## Ti4MoGeSi2 (space group #44), under biaxial strain of -2.4% in the (001) plane
HISS results
volume: 14 Å³ per atom

## Co2Ag2Cu (space group #107)
DFT-PBEsol results
lattice constant a: 2.721 Å
lattice constant c: 17.79 Å
density: 10.01 g/cm³
mean distance to the nearest neighbour: 2.514 Å

## CO2-III (space group Cmce), at 4 GPa
DD-r²SCANH results
calculated smallest direct gap: 12.57 eV

## CdInPS (space group R3m)
B3LYP results
calculated smallest direct gap: 1.645 eV

## CrPt12Zn3 (space group #123), under biaxial strain of -1.5% in the (001) plane
PBEsol+DMFT results
largest lasting moment of a d shell in the paramagnet: 3.326 μB
largest instantaneous moment of a d shell: 3.625 μB

## Mo2WPt6Cu3 (space group Cmmm), +2% biaxial strain in the (001) plane, other dimensions held
DFT-PBEsol results
density of states within about 0.4 eV of the Fermi level: 0.568 states/eV per atom
energy relative to the unstrained cell: 18.99 meV/atom
mean in-plane stress, positive in tension: 10.07 GPa

## Rb3ReH6 (space group #225)
SCAN+rVV10 results
volume: 17 Å³ per atom

## ordered Hf0.5Ti0.5Cl3 (space group #225)
DFT (LDA) results
magnetic moment: 0.2 μB per atom

## Rb2ZnSnTe4 (space group I-42m), on the lattice of Rb2CdSnTe4
DFT-PBEsol results
bulk modulus: 16 GPa

## Co4N (space group Pm-3m), at 8 GPa
WC results
volume: 10 Å³ per atom

## LaPd2Sb (space group #225)
DFT-PBEsol results
bulk modulus: 110 GPa

## Ti2MoGe6 (space group #21), under biaxial strain of -1% in the (001) plane
DFT-HSE06 results
calculated band gap: 0.0 eV

## PbHgZn2Te4 (space group P3m1)
DFT (LDA) results
volume: 32 Å³ per atom

## Na2SeO4 (space group #63), [010] axis strained uniaxially by -0.75%
DFT-r2SCAN results
volume: 14 Å³ per atom
expt.: unstrained Na2SeO4 (Fddd): volume 13.94 Å³/atom (diffraction)

## IrCu5Al (space group R3m)
PET-OMAD-S (machine-learned potential) results
formation energy: 0.0 eV per atom

## Mo3S4Se2 (space group #8)
PET-MAD-S 1.6+D3(BJ) (machine-learned potential) results
remark: without LO-TO splitting
highest zone-center phonon: 424 cm⁻¹